Calculated properties

(001) Li2MnCoAs2 surface (P-4m2), t_film = 18.7 Å | PBE (remark: doubtful) | nearest-neighbor distance averaged over all atoms: 2.503 Å | z_max − z_min of the slab's atomic positions: 16.48 Å | shortest nearest-neighbor distance: 2.395 Å
C14 SrMg2 (P63/mmc), (10-10) surface, 5.6 Å film | PBE | surface energy per unit area: 0.54 J/m²
orthorhombic Cu2GeSe3 | r2SCAN (remark: doubtful: it includes the strain energy of another functional's geometry) | ΔEf: -0.29 eV atom⁻¹ [observed: formation enthalpy -173.9 kJ/mol, or -0.3004 eV/atom (298 K, EMF)]
Zn3Cd5S4Se2Te2 (Cm) | mBJ | conduction-band effective mass: 0.22 m_0
LaAlO3 (Imma), neutral aluminum vacancy (V_Al), 40-site supercell | PBEsol | avg. 1NN radial relaxation around the defect (+ outward, − inward): 0.105 Å | largest atomic shift in the host crystal: 0.154 Å
MoSi3C4 (Cm), gallium-on-silicon substitution (Ga_Si) (site 5 of 6), 1 of 12 replaced | PBE | a: 20.90 Å | unit cell dimension b: 3.155 Å | lattice constant c: 5.554 Å | average nearest-neighbor distance at the 4-coordinate dopant site: 2.039 Å | change in cell volume per atom: 1.025 %
CoSBr (Pmmn), sheet, 2 layers | vdW-DF-cx | vacuum work function: 5.78 eV
rock-salt PbSe (Fm-3m), (110) surface, 8.8 Å film | PBE | nearest-neighbor distance averaged over all atoms: 2.881 Å | z_max − z_min of the slab's atomic positions: 6.472 Å | shortest nearest-neighbor distance: 2.875 Å
MgZn5O6 (Cm), neutral O vacancy (site 6 of 6), 36-atom cell | PW91 | calculated largest gap near EF: 1.911 eV | calculated energy of the lowest unoccupied state relative to the highest occupied state: 1.911 eV
wurtzite CdO (P63mc), (10-10) surface, 9.4 Å film | PBE+D3(BJ) (remark: doubtful: it includes the strain energy of another functional's geometry) | surface energy per unit area: 1.08 J/m² [observed: CdO (Fm-3m): mean surface energy 0.5 J/m² (rough surface enthalpy from heat of dissolution of powder, heat of solution calorimetry)]
(001) Na2Be2O3 surface (P2_1/c), t_film = 9.8 Å | HSE06@PBE | calculated bandgap: 4.63 eV
CuPt-ordered Ga2AsSb (R3m), (11-20) surface, 4.2 Å film | LDA (remark: doubtful: it includes the strain energy of another functional's geometry) | surface energy per unit area: 0.57 J/m²
Re2AlB2 (Cmmm), (110) surface, 11.7 Å film | PBEsol | mean density of states in a window of roughly ±0.2 eV centred on EF: 0.494 states/eV per atom
CrSiTe3 (R-3), sheet, 2 layers | rVV10 | cleavage energy Ecl: 0.38 J/m²
SiC (P-6m2), (11-20) surface, 7.7 Å film | PBE | nearest-neighbor distance averaged over all atoms: 1.695 Å | z_max − z_min of the slab's atomic positions: 6.469 Å | shortest nearest-neighbor distance: 1.364 Å
(010) HfZrO4 surface (P2_1/m), t_film = 3.6 Å | LDA | electron affinity χ: 3.10 eV
rutile NiF2, selenium-on-fluorine substitution (Se_F), biaxial ε∥ = -0.8% on (001), doping level 1/16 | PBEsol | a: 4.597 Å | lattice constant c: 3.142 Å | average nearest-neighbor distance at the 3-coordinate dopant site: 2.202 Å | change in cell volume per atom: 2.608 %
AlB3N4, isolated sheet | HSE06@PBE | E_vac − E_VBM: 6.42 eV
kesterite Cu2ZnSiSe4, aluminum-on-zinc substitution (Al_Zn), 1 of 4 replaced | r2SCAN | a: 5.585 Å | lattice constant c: 10.96 Å | average nearest-neighbor distance at the 4-coordinate dopant site: 2.423 Å | change in cell volume per atom: 1.093 %
Li5Sn2 (R-3m), neutral tin vacancy (V_Sn), in the tin-rich limit, using a cell of 28 atoms | r2SCAN (remark: doubtful) | E_form: 1.87 eV
cubic Na3Bi, neutral bismuth vacancy (V_Bi), in the bismuth-rich limit, using a cell of 32 atoms | PBEsol+D3(BJ) (remark: doubtful: it includes the strain energy of another functional's geometry) | E_form: 2.43 eV
C15b HfNi5, neutral nickel vacancy (V_Ni) (16-fold site), in the nickel-rich limit, using a cell of 24 atoms | PBEsol | E_form: 1.72 eV
Nb3S4 (P6_3/m), chlorine-on-sulfur substitution (Cl_S) (6-fold site), 1 of 16 replaced | GFN1-xTB (tight binding) | mean density of states in a window of roughly ±0.4 eV centred on EF: 0.719 states/eV per atom
NbAs (I4_1md) | PET-OMAD-S+D3(BJ) (machine-learned potential) | atomic volume: 16.6 Å^3/atom [observed: volume 17.39 Å³/atom (diffraction)]
TaNbO5 (P1), titanium-on-niobium substitution (Ti_Nb), 1 of 4 replaced | PBE (remark: doubtful: the moment doesn't fit the electron count, so bands are partly filled on this k-mesh) | cell spin magnetic moment: 0.515 Bohr magnetons | max. atomic spin moment ms: 0.067 Bohr magnetons
MnFeCo3Ni3 (P4mm), Pd substituting for Ni (next to 4 Co, 4 Fe and 4 Ni), 16.7% Pd | PBEsol | mean density of states in a window of roughly ±0.4 eV centred on EF: 1.235 states/eV per atom | near-EF spin polarization: -6.34 % | cell spin magnetic moment: 22.19 Bohr magnetons | max. atomic spin moment ms: 2.751 Bohr magnetons
Fe3Ni2 (C2/m), (100) surface, 11.3 Å film | SevenNet-0 (machine-learned potential) (remark: doubtful) | surface energy per unit area: 1.32 J/m²
(010) GeSiN2O surface (Cc), t_film = 8.5 Å | HSE06@PBE | calculated bandgap: 3.77 eV
K2Be2AsP (P-6m2), neutral beryllium-on-arsenic antisite (Be_As), 24-atom supercell, elemental reference states | TPSS (remark: doubtful: it includes the strain energy of another functional's geometry) | E_form: 4.86 eV
(11-20) SnSi3C4 surface (P3m1), t_film = 8.0 Å | LDA | calculated Eg (direct): 0.312 eV
In3Ga2AsSb4 (R3m), (11-20) surface, 4.5 Å film | revPBE+D3(BJ) | E_vac − E_VBM: 4.70 eV
BeZn2S3 (P3m1), (11-20) surface, 5.5 Å film | r2SCAN | E_vac − E_VBM: 6.45 eV